Relaxed structures from a DFT study of interstitial Pt in HfZrO4 (Cmmm)

They can include metastable forms and reference structures, such as a clean host or a free molecule. Learned potentials proposed many of the starting structures, and made any amorphous part.

A periodic cell (Hf12O48PtZr12, charge -4), relaxed in r2SCAN with forces of up to 0.26 eV/Å left:
73
Lattice="6.855 -6.8707 0 -6.855 -6.8707 0 0 0 -9.7154" pbc="T T T"
Hf 3.376 -10.273 -9.696
Hf -3.435 -10.223 -9.706
Hf -6.756 -6.876 -9.705
Hf 0.129 -6.851 -9.684
O 4.874 -6.739 -9.661
O -1.356 -3.421 -9.661
O -1.361 -10.339 -9.636
O -1.985 -6.786 -9.64
O 3.289 -8.87 -8.285
O 0.413 -12.451 -8.241
O 0.099 -8.183 -8.158
O 3.108 -4.619 -8.204
O -3.452 -8.869 -8.124
Zr -3.395 -6.71 -8.075
Zr 0.036 -3.478 -8.096
O 0.041 -1.34 -8.117
Zr 0.036 -10.4 -7.982
Zr 3.556 -6.721 -7.975
O 0.054 -5.555 -8.049
O -3.387 -4.625 -8.038
Hf -3.48 -10.153 -6.482
O 1.463 -10.076 -6.457
Hf 3.564 -9.814 -6.471
O -1.362 -9.674 -6.478
O 4.619 -7.882 -6.496
Hf 0.03 -7.026 -6.459
O -4.726 -6.888 -6.485
O 2.067 -6.899 -6.464
O -1.292 -3.484 -6.458
O 1.325 -3.301 -6.465
Pt -1.586 -11.939 -6.368
O -2.06 -6.798 -6.444
Hf 0.055 -0.1 -6.447
Zr 3.593 -6.729 -4.951
Zr 0.077 -10.379 -4.906
O 0.065 -5.552 -4.871
O -3.391 -4.626 -4.88
O -3.465 -8.864 -4.822
O 0.102 -8.182 -4.762
Zr -3.46 -6.698 -4.835
Zr 0.051 -3.48 -4.826
O 0.023 -1.335 -4.797
O 0.562 -12.48 -4.663
O 3.322 -8.873 -4.652
O 3.117 -4.623 -4.726
O -1.345 -10.332 -3.278
O -2 -6.779 -3.286
O -1.347 -3.43 -3.262
Hf 3.394 -10.271 -3.227
Hf -3.426 -10.212 -3.245
Hf -6.751 -6.856 -3.198
Hf 0.121 -6.843 -3.237
O 2.151 -6.775 -3.169
O 4.885 -6.732 -3.233
O 1.315 -3.343 -3.157
O 1.352 -10.303 -3.131
O -4.647 -6.925 -3.112
O 0.05 -12.403 -1.594
Zr -0.051 -10.298 -1.592
O -3.321 -8.909 -1.604
O 3.517 -8.921 -1.603
O -0.015 -8.168 -1.603
Zr -3.241 -6.828 -1.598
Zr 3.513 -6.799 -1.609
O 0.009 -5.513 -1.603
O -3.368 -4.729 -1.604
O 3.464 -4.673 -1.614
Zr -0.067 -3.409 -1.602
O 0.022 -1.326 -1.601
O -4.649 -6.874 -0.052
O 1.335 -10.3 -0.047
O 2.154 -6.768 -0.031
O 1.309 -3.348 -0.048

A periodic cell (Hf12O48PtZr12, charge +2), relaxed in r2SCAN with forces of up to 0.12 eV/Å left:
73
Lattice="6.855 -6.8707 0 -6.855 -6.8707 0 0 0 -9.7154" pbc="T T T"
Hf 0.01 -13.71 -9.702
Hf -3.411 -10.28 -9.691
O -1.332 -10.324 -9.669
O -4.776 -6.882 -9.698
Hf -0.019 -6.892 -9.667
O 4.767 -6.904 -9.7
O -2.1 -6.847 -9.678
O 1.376 -3.434 -9.702
O -3.427 -4.751 -8.169
O 0.027 -12.411 -8.084
Zr 0.077 -10.303 -8.097
O -3.412 -8.99 -8.087
O 3.418 -8.989 -8.14
O 0.029 -8.198 -8.054
Zr -3.397 -6.884 -8.077
Zr 3.369 -6.884 -8.098
O 3.42 -4.775 -8.11
Zr -0.012 -3.432 -8.117
O 0.003 -1.327 -8.107
O 0.018 -5.564 -8.024
O -1.32 -10.282 -6.494
O -4.784 -6.881 -6.492
Hf 0.02 -6.857 -6.455
O 4.778 -6.863 -6.525
O -1.308 -3.468 -6.515
Hf 3.437 -3.477 -6.492
Hf -3.39 -3.424 -6.528
O 1.368 -3.434 -6.496
Hf 0.002 -0.036 -6.503
O 1.371 -10.282 -6.439
O -2.059 -6.956 -6.434
O 2.099 -6.922 -6.425
O -3.413 -4.826 -4.975
O -0.028 -12.445 -4.872
Zr -0.053 -10.413 -4.904
O 3.719 -9.063 -4.92
O -3.432 -9.017 -4.861
Zr -3.495 -6.945 -4.877
Zr 3.538 -6.917 -4.889
O -0.057 -5.532 -4.874
O 3.506 -4.787 -4.873
Zr 0.048 -3.405 -4.901
O -0.005 -1.323 -4.845
O 0.215 -8.207 -4.613
O -1.329 -10.292 -3.264
O -2.153 -6.763 -3.259
Hf -3.232 -3.698 -3.333
O 1.381 -3.457 -3.258
Hf 3.443 -3.461 -3.26
Hf 0.004 -13.725 -3.218
O 1.39 -10.57 -3.229
Pt 1.723 -8.595 -3.24
O -4.789 -6.858 -3.22
O 4.775 -6.895 -3.214
O 2.057 -6.62 -3.249
O -1.255 -3.551 -3.22
Hf -0.175 -6.619 -3.144
O 3.231 -8.98 -1.865
O -0.061 -12.4 -1.605
Zr -0.091 -10.27 -1.59
O -3.404 -8.993 -1.633
O -0.274 -8.123 -1.559
Zr -3.455 -6.912 -1.577
Zr 3.499 -6.774 -1.574
O -3.35 -4.785 -1.605
O 3.473 -4.742 -1.607
Zr 0.087 -3.371 -1.602
O 0.023 -1.298 -1.617
O 0.006 -5.49 -1.504
O 1.348 -10.265 -0.054
O 2.075 -6.905 -0.04
Hf -3.428 -3.459 -0.024
O -1.349 -3.36 -0.044

A periodic cell (Hf12O48PtZr12), relaxed in r2SCAN with forces of up to 0.12 eV/Å left:
73
Lattice="6.855 -6.8707 0 -6.855 -6.8707 0 0 0 -9.7154" pbc="T T T"
O -1.366 -10.32 -9.696
Hf -3.461 -10.247 -9.705
Hf 0.054 -0.083 -9.708
O 1.317 -10.627 -9.646
O 2.145 -6.536 -9.625
O 3.37 -8.953 -8.167
O 0.084 -8.239 -8.166
O -0.038 -12.486 -8.095
Zr 0.003 -10.372 -8.091
O -3.432 -8.941 -8.119
Zr -3.382 -6.834 -8.12
Zr 3.465 -6.817 -8.096
O -0.032 -5.589 -8.099
O -3.371 -4.726 -8.087
O 3.496 -4.699 -8.085
Zr -0.016 -3.492 -8.118
O 0.028 -1.377 -8.115
Hf -3.415 -10.267 -6.494
O -1.341 -10.287 -6.481
O 1.355 -10.329 -6.488
Hf 3.429 -10.223 -6.506
Hf 0.028 -6.952 -6.518
O -4.753 -6.856 -6.512
O -2.055 -6.937 -6.5
O 2.105 -6.864 -6.492
O 4.803 -6.895 -6.479
O 1.351 -3.457 -6.509
O -1.348 -3.381 -6.501
Hf 0.021 -0.043 -6.495
O -0.027 -5.567 -4.955
O -3.379 -4.743 -4.952
O -0.015 -12.472 -4.899
Zr 0.001 -10.348 -4.865
O -3.433 -8.951 -4.856
Zr -3.415 -6.85 -4.891
Zr 3.459 -6.831 -4.864
O 3.481 -4.712 -4.908
Zr 0.01 -3.468 -4.892
O 0.027 -1.366 -4.864
O 3.386 -8.967 -4.835
O 0.063 -8.219 -4.846
O 1.333 -10.622 -3.312
O -1.359 -10.353 -3.27
Hf -3.45 -10.277 -3.278
O -4.747 -6.852 -3.253
O -2.064 -6.782 -3.296
Hf 0.038 -6.804 -3.307
O 2.13 -6.534 -3.33
Hf -3.441 -3.521 -3.306
O -1.347 -3.503 -3.282
O 1.342 -3.47 -3.256
Hf 0.041 -0.049 -3.278
O 4.804 -6.854 -3.249
Pt 1.636 -8.575 -1.792
O 3.617 -8.963 -1.685
O -0.323 -8.21 -1.692
O -0.061 -12.52 -1.624
Zr -0.132 -10.511 -1.604
O -3.423 -8.955 -1.646
Zr -3.349 -6.862 -1.643
Zr 3.522 -6.696 -1.607
O 0.021 -5.565 -1.636
O -3.412 -4.749 -1.634
O 3.525 -4.674 -1.621
Zr -0.045 -3.463 -1.641
O 0.029 -1.37 -1.646
Hf 3.379 -10.343 -0.002
O -4.738 -6.862 -0.028
Hf 0.086 -6.877 -0.025
O 4.812 -6.882 -0.005
O -2.041 -6.835 -0.008
O -1.365 -3.462 -0.016
O 1.336 -3.456 -0.024

A periodic cell (Hf12O48PtZr12, charge -4), relaxed in r2SCAN with forces of up to 0.23 eV/Å left:
73
Lattice="6.855 -6.8707 0 -6.855 -6.8707 0 0 0 -9.7154" pbc="T T T"
O 4.751 -6.931 -9.665
Hf -0.049 -6.832 -9.705
O -1.261 -3.487 -9.652
O -1.293 -10.275 -9.638
O -2.159 -6.804 -9.638
O 0.061 -12.403 -8.097
Zr 0.1 -10.272 -8.098
O -3.436 -8.972 -8.098
O 3.437 -9.029 -8.095
O 0.004 -8.167 -8.099
Zr -3.551 -6.877 -8.096
Zr 3.394 -6.903 -8.096
O 0.022 -5.504 -8.096
O -3.475 -4.797 -8.097
O 3.387 -4.784 -8.096
Zr 0.117 -3.42 -8.097
O 0.037 -1.318 -8.097
O -1.294 -10.274 -6.558
O -2.161 -6.806 -6.559
Hf -3.334 -10.301 -6.475
O 2.024 -6.963 -6.451
O 4.751 -6.932 -6.526
Hf 6.777 -6.853 -6.465
Hf -0.048 -6.837 -6.492
Hf -3.374 -3.491 -6.468
O -1.262 -3.487 -6.54
O 1.403 -10.244 -6.419
O -4.816 -6.917 -6.423
O 1.4 -3.409 -6.439
O 3.606 -4.831 -5.061
O 3.787 -9.079 -4.981
O -0.433 -8.12 -5.045
O -0.052 -12.39 -4.935
Zr -3.398 -6.996 -4.863
O 0.013 -5.496 -4.892
O -3.344 -4.835 -4.882
Zr 0.01 -3.35 -4.873
Zr -0.009 -10.188 -4.778
O -3.419 -9.075 -4.82
O -0.01 -1.278 -4.832
Zr 3.325 -6.977 -4.75
Hf 0.013 -13.548 -3.24
O 1.42 -10.891 -3.235
O -1.416 -10.509 -3.24
Pt 1.615 -8.612 -3.25
O -4.755 -6.902 -3.24
O -2.09 -6.842 -3.238
O 4.839 -6.817 -3.238
Hf -0.037 -6.73 -3.244
O 2.313 -5.811 -3.238
Hf 3.342 -3.89 -3.24
Hf -3.329 -3.529 -3.235
O -1.274 -3.521 -3.24
O 1.342 -3.348 -3.239
Zr -0.004 -10.185 -1.704
O -3.416 -9.074 -1.655
Zr 3.33 -6.977 -1.726
Zr -3.403 -6.995 -1.617
O 0.013 -5.496 -1.59
O -3.343 -4.834 -1.592
Zr 0.008 -3.35 -1.605
O -0.008 -1.278 -1.646
O -0.054 -12.391 -1.544
O 3.796 -9.08 -1.495
O -0.417 -8.124 -1.433
O 3.606 -4.832 -1.418
O 1.404 -10.246 -0.061
O -4.815 -6.916 -0.055
Hf -3.333 -10.302 -0.004
O 2.026 -6.963 -0.027
Hf 6.779 -6.851 -0.013
Hf -3.374 -3.487 -0.006
O 1.4 -3.411 -0.04

A periodic cell (Hf12O48PtZr12, charge -1, atomic moments summing to 0.8 μB), relaxed in r2SCAN with forces of up to 0.21 eV/Å left:
73
Lattice="6.855 -6.8707 0 -6.855 -6.8707 0 0 0 -9.7154" pbc="T T T"
O -1.327 -10.359 -9.692
O 1.374 -10.393 -9.684
O -2.105 -6.798 -9.696
O 2.08 -6.786 -9.676
O 4.783 -6.834 -9.676
O -1.297 -3.532 -9.685
O 0.028 -12.44 -8.096
Zr 0.04 -10.316 -8.104
O -3.409 -8.979 -8.113
O 3.433 -8.993 -8.124
O 0.011 -8.201 -8.131
Zr -3.445 -6.873 -8.106
Zr 3.405 -6.879 -8.09
O -0.005 -5.551 -8.088
O -3.395 -4.779 -8.089
O 3.418 -4.752 -8.096
Zr 0.048 -3.454 -8.105
O 0.002 -1.343 -8.113
Hf -3.394 -10.312 -6.485
O -1.329 -10.329 -6.516
O 1.37 -10.299 -6.468
O -4.793 -6.874 -6.481
O -2.103 -6.894 -6.502
Hf -0.018 -6.893 -6.504
O 2.07 -6.895 -6.463
O 4.769 -6.856 -6.497
Hf 6.831 -6.884 -6.489
Hf -3.396 -3.447 -6.498
O -1.306 -3.431 -6.509
O 1.382 -3.443 -6.475
O -0.062 -12.446 -4.896
Zr -0.017 -10.309 -4.873
O -3.417 -8.984 -4.86
O 3.562 -8.999 -4.941
O -0.097 -8.193 -4.921
Zr -3.45 -6.869 -4.88
Zr 3.436 -6.896 -4.854
O -0.053 -5.544 -4.916
O -3.37 -4.771 -4.897
O 3.514 -4.745 -4.894
Zr 0.024 -3.439 -4.878
O 0.007 -1.335 -4.86
O 1.355 -10.667 -3.374
O 2.075 -6.47 -3.365
Hf 0.006 -13.73 -3.257
O -2.115 -6.837 -3.269
Hf -0.068 -6.816 -3.285
Hf -3.364 -3.453 -3.268
O -1.302 -3.483 -3.27
Hf 3.44 -3.453 -3.256
O -1.334 -10.307 -3.243
O -4.78 -6.877 -3.246
O 4.783 -6.878 -3.245
O 1.365 -3.446 -3.246
Pt 1.729 -8.54 -2.486
O -0.029 -12.453 -1.615
Zr 0 -10.357 -1.615
O -3.413 -8.982 -1.632
Zr -3.41 -6.881 -1.623
Zr 3.48 -6.824 -1.599
O -0.006 -5.546 -1.639
O -3.424 -4.768 -1.644
O 3.487 -4.735 -1.613
Zr -0.006 -3.429 -1.622
O 0 -1.333 -1.631
O 3.828 -9.01 -1.5
O -0.336 -8.194 -1.513
Hf -3.396 -10.304 -0.001
O -4.779 -6.883 -0.025
Hf -0.004 -6.839 -0.012
Hf -3.393 -3.478 -0.008
O 1.375 -3.439 -0.029
Hf -0.003 -0.013 -0.001

A periodic cell (Hf12O48PtZr12, charge +1, atomic moments summing to 0.9 μB), relaxed in r2SCAN:
73
Lattice="6.855 -6.8707 0 -6.855 -6.8707 0 0 0 -9.7154" pbc="T T T"
O 1.278 -10.599 -9.66
Hf -3.494 -10.231 -9.693
O -2.093 -6.814 -9.692
Hf -0.039 -6.819 -9.682
O 4.798 -6.827 -9.69
Hf -3.479 -3.502 -9.688
O -1.379 -3.495 -9.692
Hf 0.034 -0.041 -9.683
O -1.403 -10.31 -9.643
O -0.03 -12.454 -8.072
Zr 0.004 -10.337 -8.067
O 3.363 -8.97 -8.141
O -3.448 -8.948 -8.092
O 0.024 -8.212 -8.136
Zr -3.455 -6.845 -8.085
Zr 3.426 -6.848 -8.11
O -0.009 -5.564 -8.071
O -3.417 -4.74 -8.05
O 3.383 -4.734 -8.111
Zr -0.029 -3.446 -8.089
O 0.005 -1.343 -8.093
Hf -3.437 -10.295 -6.487
O -1.358 -10.302 -6.452
O 1.334 -10.294 -6.456
Hf 3.413 -10.235 -6.476
O -4.78 -6.855 -6.473
O -2.082 -6.901 -6.484
Hf -0.006 -6.934 -6.482
O 2.074 -6.874 -6.501
O 4.766 -6.867 -6.506
Hf 6.845 -6.873 -6.471
O -1.366 -3.397 -6.474
O 1.333 -3.442 -6.485
O -3.453 -8.954 -4.864
Zr -3.419 -6.851 -4.869
Zr 3.404 -6.831 -4.89
O -0.03 -5.558 -4.907
O -3.438 -4.733 -4.886
O 3.438 -4.714 -4.885
Zr 0.008 -3.452 -4.873
O 0.002 -1.349 -4.866
O 0.024 -12.434 -4.846
Zr -0.019 -10.32 -4.848
O 3.384 -8.957 -4.821
O 0.044 -8.199 -4.816
O -1.39 -10.341 -3.267
O 4.811 -6.859 -3.314
O -2.069 -6.801 -3.266
Hf 0.032 -6.795 -3.269
O 2.13 -6.569 -3.298
Hf -3.408 -3.478 -3.275
O -1.354 -3.482 -3.265
Hf 3.374 -3.386 -3.274
Hf 0.047 -0.067 -3.265
O 1.313 -10.361 -3.179
O -4.758 -6.864 -3.23
O 1.32 -3.445 -3.223
Zr 3.636 -6.678 -1.669
O -0.113 -12.5 -1.635
Zr -0.229 -10.491 -1.573
O 3.69 -8.955 -1.608
O -3.431 -8.947 -1.63
Pt 1.702 -8.584 -1.621
O -0.285 -8.213 -1.635
Zr -3.381 -6.853 -1.632
O -0.006 -5.556 -1.61
O -3.441 -4.741 -1.633
O 3.52 -4.669 -1.607
Zr -0.066 -3.445 -1.61
O -0.016 -1.351 -1.611
O 2.094 -6.807 -0.063
O -4.767 -6.853 -0.019
O 1.311 -3.434 -0.012

A periodic cell (Hf12O48PtZr12, charge +3, atomic moments summing to 0.9 μB), relaxed in r2SCAN with forces of up to 0.21 eV/Å left:
73
Lattice="6.855 -6.8707 0 -6.855 -6.8707 0 0 0 -9.7154" pbc="T T T"
Hf -3.453 -10.273 -9.686
O -1.359 -10.276 -9.682
Hf 3.394 -10.305 -9.705
Hf -6.828 -6.858 -9.689
O -4.761 -6.866 -9.683
Hf 0.018 -6.882 -9.689
O 4.783 -6.901 -9.696
O 1.337 -3.419 -9.685
O 0.011 -12.402 -8.091
Zr 0.045 -10.294 -8.095
O -3.428 -8.97 -8.092
O 3.381 -8.971 -8.114
O 0.049 -8.188 -8.08
Zr -3.358 -6.872 -8.09
Zr 3.385 -6.865 -8.098
O 0.001 -5.561 -8.069
O 3.419 -4.757 -8.103
O -3.426 -4.728 -8.124
Zr -0.067 -3.417 -8.103
O 0.003 -1.318 -8.102
O -1.353 -10.258 -6.498
Hf 3.411 -10.277 -6.505
Hf -6.827 -6.887 -6.508
O -4.762 -6.87 -6.509
Hf 0.036 -6.856 -6.488
O 4.79 -6.883 -6.512
O -1.365 -3.366 -6.467
O 1.337 -3.423 -6.511
Hf 3.402 -3.43 -6.504
O 1.33 -10.272 -6.433
O -2.042 -6.959 -6.439
O 2.108 -6.891 -6.43
O -3.4 -4.812 -4.972
O -0.041 -12.429 -4.877
Zr -0.108 -10.406 -4.907
O -3.448 -8.998 -4.853
Zr -3.486 -6.933 -4.892
Zr 3.555 -6.805 -4.906
O -0.045 -5.5 -4.929
O 3.483 -4.749 -4.875
Zr 0.053 -3.371 -4.9
O 3.443 -9.022 -4.768
O 0.01 -1.302 -4.846
O 0.189 -8.178 -4.617
Hf -3.242 -3.765 -3.279
O 1.369 -10.558 -3.24
O -1.351 -10.285 -3.248
Pt 1.716 -8.58 -3.239
Hf -6.842 -6.857 -3.233
O 4.782 -6.875 -3.23
O -4.782 -6.83 -3.235
O -2.151 -6.727 -3.245
O 2.061 -6.602 -3.238
Hf -0.183 -6.523 -3.2
O -1.274 -3.561 -3.234
O 1.357 -3.459 -3.245
Hf 3.417 -3.432 -3.247
O 3.241 -8.982 -1.861
O -0.013 -8.137 -1.711
O -0.053 -12.411 -1.603
Zr -0.125 -10.354 -1.572
O -3.434 -8.987 -1.633
Zr -3.478 -6.918 -1.579
Zr 3.539 -6.754 -1.572
O 3.471 -4.73 -1.602
Zr 0.061 -3.355 -1.587
O 0.023 -1.29 -1.626
O -0.025 -5.477 -1.507
O -3.38 -4.789 -1.55
O 1.323 -10.269 -0.048
O -2.06 -6.922 -0.011
O 2.1 -6.887 -0.045
O -1.382 -3.33 -0.04

A periodic cell (Hf24O96PtZr24, charge +4), relaxed in r2SCAN with forces of up to 0.13 eV/Å left:
145
Lattice="-13.71 0 0 -6.855 -6.8707 9.7154 -6.855 6.8707 9.7154" pbc="T T T"
Hf -13.652 -0.009 0.022
O -2.037 0.026 0.11
Zr -10.314 -0.006 1.653
Zr -3.44 -0.047 1.674
O -15.809 0.003 3.216
Hf -13.704 0.043 3.236
O -8.936 0.006 3.233
O -4.777 -0.031 3.245
O -11.633 -0.002 3.256
Hf -6.858 -0.005 3.274
O -10.27 -2.128 4.837
O -13.722 -1.308 4.837
O -10.332 2.097 4.847
Zr -13.718 -3.4 4.863
Zr -6.841 -3.43 4.888
O -17.139 -2.117 4.868
O -6.854 -1.319 4.868
Zr -17.151 -0.006 4.888
Zr -10.274 -0.035 4.863
O -6.834 1.329 4.856
O -13.652 1.361 4.894
O -3.463 2.101 4.856
Hf -10.176 3.325 6.419
O -15.1 3.409 6.369
O -15.058 -3.461 6.47
O -5.519 -3.452 6.501
Hf -17.145 -3.446 6.488
O -12.371 -3.416 6.482
Hf -10.299 -3.392 6.451
O -8.214 -3.431 6.46
O -15.778 -0.005 6.461
Hf -13.694 -0.043 6.452
O -11.622 -0.018 6.481
O -8.934 0.026 6.47
Hf -6.847 0.01 6.487
O -4.763 0.015 6.5
Hf -17.195 3.444 6.455
O -8.184 3.407 6.454
O -5.519 3.449 6.495
O -12.361 3.668 6.721
O -13.704 -5.553 8.096
O -6.99 -5.57 8.096
O -17.135 -4.771 8.096
O -10.259 -4.725 8.096
Zr -13.725 -3.417 8.096
Zr -6.893 -3.426 8.096
O -17.118 -2.117 8.096
O -10.277 -2.108 8.096
O -13.715 -1.327 8.096
O -6.875 -1.318 8.096
Zr -17.1 -0.009 8.096
Zr -10.268 -0.018 8.096
O -13.733 1.289 8.097
O -6.857 1.335 8.096
O -17.006 2.134 8.096
O -10.288 2.118 8.096
Zr -14.12 3.23 8.096
Zr -6.856 3.433 8.096
O -17.08 4.753 8.096
O -10.034 4.78 8.096
Pt -11.995 5.153 8.096
O -13.956 5.527 8.096
O -6.912 5.553 8.096
O -12.361 3.668 9.471
O -11.63 6.638 9.471
O -15.807 -6.842 9.738
O -19.229 -3.451 9.692
O -15.059 -3.461 9.722
Hf -17.145 -3.446 9.705
O -12.371 -3.416 9.711
Hf -10.299 -3.392 9.741
O -8.215 -3.43 9.732
O -18.474 0.015 9.692
O -15.778 -0.005 9.732
Hf -13.694 -0.044 9.741
O -11.622 -0.019 9.711
O -8.934 0.026 9.722
Hf -6.847 0.01 9.705
O -19.229 3.449 9.698
Hf -17.195 3.444 9.737
O -8.184 3.406 9.738
O -18.473 6.858 9.697
Hf -13.816 -6.761 9.772
Hf -10.176 3.325 9.773
O -15.1 3.409 9.824
O -20.529 -5.537 11.336
O -13.66 -5.533 11.345
O -17.158 -4.765 11.336
O -10.341 -4.796 11.298
Zr -20.552 -3.43 11.304
Zr -13.719 -3.4 11.329
O -17.139 -2.117 11.325
O -20.564 -1.319 11.325
Zr -17.151 -0.006 11.304
Zr -10.274 -0.035 11.329
O -20.544 1.329 11.336
O -13.651 1.361 11.298
O -17.172 2.102 11.336
O -10.331 2.097 11.345
O -10.3 4.728 11.307
O -13.692 5.578 11.307
O -10.27 -2.128 11.355
O -13.723 -1.308 11.355
Zr -20.533 3.442 11.369
Zr -13.698 3.482 11.39
O -17.16 4.748 11.355
O -20.542 5.558 11.355
O -19.216 -3.405 12.948
Hf -17.134 -3.431 12.918
O -12.359 -3.434 12.936
Hf -20.568 -0.004 12.918
O -18.487 -0.031 12.947
O -11.633 -0.001 12.936
O -21.911 3.429 12.948
O -15.038 3.432 12.931
Hf -10.289 -3.479 12.956
O -21.893 -3.438 12.976
O -15.056 -3.441 12.96
O -22.646 0.006 12.959
O -15.809 0.003 12.977
Hf -13.704 0.043 12.956
O -19.214 3.437 12.972
Hf -17.144 3.392 12.951
Hf -10.279 3.44 12.99
O -12.36 3.466 12.96
Zr -20.554 -3.388 14.518
Zr -13.678 -3.429 14.539
Zr -17.15 -0.046 14.519
Zr -10.314 -0.007 14.539
O -17.155 -2.142 14.6
O -10.305 -2.123 14.553
O -20.546 -1.293 14.6
O -13.686 -1.313 14.553
O -20.516 1.338 14.562
O -13.675 1.334 14.572
O -17.197 2.074 14.61
O -10.303 2.106 14.572
O -15.747 0.026 16.083
Hf -20.671 0.11 16.135
O -22.662 0.029 16.17
Hf -13.652 -0.009 16.171
O -11.618 -0.013 16.21
O -18.485 -0.232 16.437
Zr -23.99 0.001 17.812
Zr -16.724 0.206 17.812

A periodic cell (Hf24O96PtZr24, charge +2), relaxed in r2SCAN:
145
Lattice="-13.71 0 0 -6.855 -6.8707 9.7154 -6.855 6.8707 9.7154" pbc="T T T"
Zr -10.017 0.206 1.538
Zr -3.394 0.007 1.602
O -11.65 -0.215 3.015
Hf -6.825 0.002 3.244
O -4.771 0.013 3.213
O -15.815 0.031 3.267
Hf -13.807 0.05 3.288
O -8.925 0.066 3.27
O -10.337 -2.135 4.824
O -13.689 -1.335 4.83
O -10.329 2.089 4.825
Zr -13.686 -3.469 4.907
Zr -6.876 -3.435 4.871
O -3.46 -2.091 4.85
O -6.855 -1.309 4.861
Zr -10.282 -0.033 4.865
Zr -3.476 0.018 4.875
O -13.673 1.307 4.862
O -6.834 1.336 4.861
O -3.443 2.128 4.872
Zr -13.712 3.434 4.859
O -8.958 -0.003 6.437
Hf -17.137 -3.426 6.459
O -15.062 -3.433 6.497
O -12.364 -3.441 6.504
Hf -10.287 -3.427 6.503
O -8.213 -3.409 6.477
O -5.518 -3.433 6.478
O -15.798 0.005 6.466
Hf -13.715 -0.044 6.495
O -11.633 -0.023 6.458
Hf -6.859 0.031 6.471
O -4.789 0.011 6.489
O -15.05 3.43 6.489
O -12.349 3.424 6.465
Hf -10.278 3.403 6.483
O -8.18 3.437 6.518
Hf -17.133 3.479 6.459
O -5.504 3.458 6.497
O -13.683 -5.561 8.101
O -6.888 -5.531 8.059
O -10.283 -4.76 8.093
O -17.103 -4.718 8.072
Zr -13.724 -3.455 8.12
Zr -6.86 -3.422 8.088
O -17.153 -2.087 8.084
O -10.289 -2.114 8.105
O -13.709 -1.333 8.105
O -6.87 -1.318 8.068
Zr -17.136 0.001 8.096
Zr -10.303 -0.008 8.101
O -13.694 1.307 8.083
O -6.81 1.345 8.129
O -17.175 2.127 8.092
O -10.304 2.099 8.094
Zr -13.661 3.417 8.08
Zr -6.855 3.467 8.089
O -10.283 4.743 8.093
O -17.159 4.77 8.125
O -13.678 5.525 8.104
O -6.802 5.57 8.131
O -8.914 -6.823 9.699
Hf -6.826 -6.765 9.673
O -18.421 -6.586 9.657
O -19.222 -3.437 9.711
Hf -17.15 -3.387 9.679
O -15.068 -3.421 9.719
O -12.369 -3.449 9.733
Hf -10.288 -3.443 9.724
O -8.199 -3.442 9.716
Hf -6.853 -0.062 9.696
O -18.487 -0.004 9.716
O -15.795 0.023 9.706
Hf -13.708 -0.003 9.72
O -11.627 0.008 9.72
O -8.937 -0.017 9.691
Hf -17.041 3.385 9.667
O -15.033 3.404 9.688
O -12.367 3.422 9.742
Hf -10.313 3.433 9.711
O -8.213 3.369 9.685
Hf -13.644 6.851 9.707
O -11.598 6.859 9.723
O -19.198 3.648 9.939
O -13.769 -5.558 11.324
O -10.275 -4.76 11.34
O -17.079 -4.686 11.347
Zr -20.571 -3.435 11.336
Zr -13.728 -3.433 11.34
O -17.147 -2.09 11.328
O -10.274 -2.114 11.335
O -20.555 -1.346 11.342
O -13.72 -1.322 11.334
Zr -17.132 -0.001 11.334
Zr -10.265 -0.003 11.33
O -20.624 1.25 11.323
O -13.718 1.324 11.331
O -17.146 2.12 11.311
O -10.224 2.122 11.346
O -10.255 4.761 11.329
Pt -18.851 5.152 11.335
O -20.818 5.527 11.318
O -13.739 5.545 11.341
O -20.557 -5.556 11.359
Zr -20.831 3.228 11.416
Zr -13.745 3.428 11.353
O -16.883 4.778 11.352
Hf -10.285 -3.433 12.95
Hf -13.705 0.006 12.946
O -11.624 0.013 12.937
O -12.395 3.447 12.947
O -21.908 -3.459 12.964
O -19.216 -3.432 12.954
Hf -17.14 -3.374 12.975
O -15.056 -3.419 12.979
O -12.366 -3.444 12.95
O -22.635 -0.015 12.95
Hf -20.552 -0.049 12.991
O -18.48 0.001 12.959
O -15.794 0.006 12.954
O -19.281 3.148 13.014
Hf -17.167 3.329 12.997
O -21.969 3.427 13.047
O -15.079 3.387 12.972
Hf -10.35 3.455 12.963
Zr -10.268 0.019 14.549
Zr -13.69 -3.428 14.569
O -17.122 -2.119 14.602
O -10.284 -2.103 14.565
O -20.55 -1.349 14.586
O -13.705 -1.323 14.565
Zr -17.132 -0.014 14.582
O -20.601 1.282 14.598
O -13.71 1.324 14.577
O -17.104 2.094 14.611
O -10.31 2.125 14.569
O -22.641 -0.004 16.173
Hf -20.566 -0.01 16.211
O -18.475 -0.003 16.192
O -15.78 -0.027 16.194
Hf -13.706 -0.01 16.167
O -11.629 0.005 16.165
Zr -24.018 0.033 17.763
Zr -17.118 -0.001 17.798
O -22.59 0.008 19.338
